Calculations on C12H4N4S3 (No. 33) (at 4.5 GPa) with r2SCAN+D3(BJ) (remark: without LO-TO splitting) yield a highest phonon wavenumber at q = 0 (without LO–TO splitting) of 3253 1/cm.
Calculations on CoB2PbO6 (No. 148) with PET-OMat-S (machine-learned potential) (remark: without LO-TO splitting) yield a highest phonon wavenumber at q = 0 (without LO–TO splitting) of 1183 1/cm.
With HSE06, we obtain for Ir7Ga (No. 225) (remark: without LO-TO splitting) a highest phonon wavenumber at q = 0 (without LO–TO splitting) of 220 1/cm.
Calculations on TaMoSi2C4 (No. 156) with PET-OMat-S (machine-learned potential) (remark: without LO-TO splitting) yield a highest phonon wavenumber at q = 0 (without LO–TO splitting) of 783 1/cm.
With GFN1-xTB (tight binding), we obtain for Ag8Sn (I4/mmm) (remark: without LO-TO splitting) a highest phonon wavenumber at q = 0 (without LO–TO splitting) of 164 1/cm.
With SevenNet-0+D3(BJ) (machine-learned potential), we obtain for GeZrF6 (No. 67) (remark: without LO-TO splitting) a highest phonon wavenumber at q = 0 (without LO–TO splitting) of 448 1/cm.
Calculations on C10H2CuF12O4 (No. 2) (at 4 GPa) with r2SCAN+D3(BJ) (remark: without LO-TO splitting) yield a highest phonon wavenumber at q = 0 (without LO–TO splitting) of 3328 1/cm.
Calculations on BaAg2SiO3Se (No. 35) with MACE-MPA-0+D3(BJ) (machine-learned potential) (remark: doubtful: it relaxed to a cell whose proportions differ from the given one's by over 8%; without LO-TO splitting) yield a highest phonon wavenumber at q = 0 (without LO–TO splitting) of 907 1/cm.
With PBEsol, we obtain for TaZr4W5 (No. 123) (remark: without LO-TO splitting) a highest phonon wavenumber at q = 0 (without LO–TO splitting) of 211 1/cm.
With PET-OMAD-S (machine-learned potential), we obtain for ordered Sn0.5Ge1.5C3 (No. 119) (remark: without LO-TO splitting) a highest phonon wavenumber at q = 0 (without LO–TO splitting) of 838 1/cm.
With PBEsol, we obtain for U2Fe2Ga (No. 127) (remark: without LO-TO splitting) a highest phonon wavenumber at q = 0 (without LO–TO splitting) of 205 1/cm.
Calculations on W2NiPt (No. 47) with MACE-MPA-0 (machine-learned potential) (remark: without LO-TO splitting) yield a highest phonon wavenumber at q = 0 (without LO–TO splitting) of 178 1/cm.
Calculations on V2FePt5 (No. 115) with MACE-MPA-0 (machine-learned potential) (remark: without LO-TO splitting) yield a highest phonon wavenumber at q = 0 (without LO–TO splitting) of 188 1/cm.
Calculations on La2HfRh4Pb3 (No. 115) with PET-MAD-S 1.6 (machine-learned potential) (remark: without LO-TO splitting) yield a highest phonon wavenumber at q = 0 (without LO–TO splitting) of 193 1/cm.
With PET-OMAD-S (machine-learned potential), we obtain for LiZnGe (No. 194) (remark: without LO-TO splitting) a highest phonon wavenumber at q = 0 (without LO–TO splitting) of 347 1/cm.
In the lab, Bi2GeTe4 (R-3m) shows a highest zone-centre phonon of 152 cm⁻¹ (single crystal, 300 K, Raman scattering). With PET-OMAD-S (machine-learned potential), we obtain for Bi2GeTe4 (No. 119) (remark: without LO-TO splitting) a highest phonon wavenumber at q = 0 (without LO–TO splitting) of 110 1/cm.
With HSE06+D3(BJ), we obtain for C12H16NiO2S8 (No. 2) (remark: without LO-TO splitting) a highest phonon wavenumber at q = 0 (without LO–TO splitting) of 3157 1/cm.
Calculations on CoPd2Ni6 (C2/m) with PET-OMat-S (machine-learned potential) (remark: without LO-TO splitting) yield a highest phonon wavenumber at q = 0 (without LO–TO splitting) of 257 1/cm.
Calculations on B3AlNAs3 (No. 156) with HSE06 (remark: without LO-TO splitting) yield a highest phonon wavenumber at q = 0 (without LO–TO splitting) of 935 1/cm.
Calculations on SrK6F8 (R-3) with PET-MAD-S 1.6 (machine-learned potential) (remark: without LO-TO splitting) yield a highest phonon wavenumber at q = 0 (without LO–TO splitting) of 313 1/cm.
With WC, we obtain for NaIn3 (No. 221) (remark: without LO-TO splitting) a highest phonon wavenumber at q = 0 (without LO–TO splitting) of 176 1/cm.
With PET-MAD-S 1.6 (machine-learned potential), we obtain for TaZr2SiGe (Pmc21) (remark: without LO-TO splitting) a highest phonon wavenumber at q = 0 (without LO–TO splitting) of 389 1/cm.
In experiments on SrTiO3 (Pm-3m), the highest zone-centre phonon is 546 cm⁻¹ (cubic perovskite, earlier experimental reports). With r2SCAN, we obtain for cubic SrTiO3 (No. 221) (remark: without LO-TO splitting) a highest phonon wavenumber at q = 0 (without LO–TO splitting) of 533 1/cm.
Calculations on Nb2Co7 (No. 12) with MACE-MPA-0 (machine-learned potential) (remark: without LO-TO splitting) yield a highest phonon wavenumber at q = 0 (without LO–TO splitting) of 355 1/cm.
Calculations on C6H10O3 (No. 145) with rVV10 (remark: without LO-TO splitting) yield a highest phonon wavenumber at q = 0 (without LO–TO splitting) of 3309 1/cm.
Calculations on Ca3YTe4 (No. 65) with PBEsol (remark: without LO-TO splitting) yield a highest phonon wavenumber at q = 0 (without LO–TO splitting) of 206 1/cm.
Calculations on Y3Ni4Pb4 (Immm) with PBEsol (remark: without LO-TO splitting) yield a highest phonon wavenumber at q = 0 (without LO–TO splitting) of 190 1/cm.
With rigid-ion Morse (force field), we obtain for Ca2ZnO3 (No. 71) (remark: without LO-TO splitting) a highest phonon wavenumber at q = 0 (without LO–TO splitting) of 556 1/cm.
Calculations on SnZnO2 (P21/m) with LDA (remark: without LO-TO splitting) yield a highest phonon wavenumber at q = 0 (without LO–TO splitting) of 598 1/cm.
Calculations on TiNbNiAl5 (No. 3) with PET-OMat-S (machine-learned potential) (remark: without LO-TO splitting) yield a highest phonon wavenumber at q = 0 (without LO–TO splitting) of 383 1/cm.
With PBEsol, we obtain for Zr4HfAlN6 (No. 12) (remark: without LO-TO splitting) a highest phonon wavenumber at q = 0 (without LO–TO splitting) of 762 1/cm.
Calculations on HfRuGe (No. 62) with PET-OMat-S (machine-learned potential) (remark: without LO-TO splitting) yield a highest phonon wavenumber at q = 0 (without LO–TO splitting) of 273 1/cm.